Calculated properties

| crystal | symmetry | experimental value | functional | volume per atom [Å³ per atom] |
|---|---|---|---|---|
| Y2TeO6 | P212121 | volume 13.08 Å³/atom (293 K, diffraction) | DFT (r2SCAN) | 13.2 |
| Zr3O | R-3c | volume 17.83 Å³/atom (diffraction) | DFT (r2SCAN) | 18.0 |
| cubic Ag3Bi4O12 | Im-3, #204 | - | r2SCAN+rVV10 | 14.5 |
| tetragonal Zr3SiO8 | I-42m, #121 | - | r2SCAN+rVV10 | 10.7 |
| zinc-blende CdS | F-43m | volume 24.81 Å³/atom (diffraction) | hybrid DFT (HSE06) | 25.5 |
| ZrSi2-type LuGe2 | - | - | DFT (PBEsol) | 19.2 |
| tetragonal MnGaGe | P4/nmm, #129 | - | DFT (r2SCAN) | 16.2 |
| orthorhombic Sc5As4Te | Immm, #71 | - | DFT (r2SCAN) | 21.5 |
| rhombohedral LaHfN2 | R-3m, #166 | - | DFT (r2SCAN) | 14.3 |
| Zn3Ti2O7 | Cmc21 | - | DFT (r2SCAN) | 10.2 |
| tetragonal Pr2PdO4 | I4/mmm, #139 | - | DFT (r2SCAN) | 14.5 |
| tetragonal Sr5In3 | I4/mcm, #140 | volume 39.25 Å³/atom (diffraction) | DFT (r2SCAN) | 39.8 |